Computed values

Task: estimate the r2SCAN+U result for SnMoO₄ (Pmn2₁, #31).
Answer: V/N 11.8 Å³ per atom

Q: What does revTPSS give for Sc4PtGa3 (Amm2)?
A: The V/N is 18.9 Å³ per atom.

Task: estimate the r2SCAN result for Ba2SnMo2N4 (P1).
Answer: V/N 20.6 Å³ per atom

Task: estimate the r2SCAN result for YZrNi₂Si₂ (P-6m2, #187).
Answer: V/N 16.5 Å³ per atom

Q: What does r2SCAN+rVV10 give for CoSiTe4 (P-3m1)?
A: The V/N is 24.9 Å³ per atom.

Q: What does r2SCAN give for MgSc₂ZrO₆ (R3, #146)?
A: The V/N is 11.6 Å³ per atom.

Q: What does r2SCAN give for YFeInGaN₄ (P2₁, #4)?
A: The V/N is 13.8 Å³ per atom.

Q: What does r2SCAN+rVV10 give for Nb₃Rh₂As₂ (Pmc2₁, #26)?
A: The V/N is 15.7 Å³ per atom.

Task: estimate the r2SCAN result for RbInGeCl₆ (P2₁/c, #14).
Answer: V/N 29.5 Å³ per atom

Task: estimate the r2SCAN+rVV10 result for Co₂Al₂S₅ (Pmc2₁, #26).
Answer: V/N 18.9 Å³ per atom

Q: What does r2SCAN give for GaHf₂O₄ (P1, #1)?
A: The V/N is 12.6 Å³ per atom.

Task: estimate the r2SCAN result for CuSc₂TaN₄ (P2₁/c, #14).
Answer: V/N 12.0 Å³ per atom

Task: estimate the r2SCAN+U+rVV10 result for MnGeTeO₆ (P2₁, #4).
Answer: V/N 10.7 Å³ per atom

Task: estimate the r2SCAN+U result for LiMnO₂ (I4₁/a, #88).
Answer: V/N 9.2 Å³ per atom
As measured, LiMnO2 (Pmmn) has a volume of 9.24 Å³/atom (diffraction).

Q: What does r2SCAN give for BaZn₃O₄ (I-42m, #121)?
A: The V/N is 13.8 Å³ per atom.

Task: estimate the r2SCAN result for Zr3TiMnRuO (F-43m).
Answer: V/N 16.1 Å³ per atom

Task: estimate the r2SCAN result for SrScZrN3 (Pmmn).
Answer: V/N 13.4 Å³ per atom

Task: estimate the r2SCAN result for MnCo₂CuAl₄ (Cmmm, #65).
Answer: V/N 12.2 Å³ per atom

Q: What does r2SCAN+U give for CoPd₂ZrO₆ (P1, #1)?
A: The V/N is 11.3 Å³ per atom.

Q: What does r2SCAN give for Fe₃Al₈ (Cmcm, #63)?
A: The V/N is 13.8 Å³ per atom.

Task: estimate the r2SCAN result for Ti₄Mn₆AlGe (P-3m1, #164).
Answer: V/N 14.3 Å³ per atom

Task: estimate the r2SCAN result for Mn3Co4Pt (Amm2).
Answer: V/N 12.6 Å³ per atom

Task: estimate the r2SCAN+rVV10 result for AlMoO₃(PO₄) (P2₁/c, #14).
Answer: V/N 13.1 Å³ per atom

Q: What does r2SCAN+rVV10 give for MgHg3O4 (P-1)?
A: The V/N is 14.1 Å³ per atom.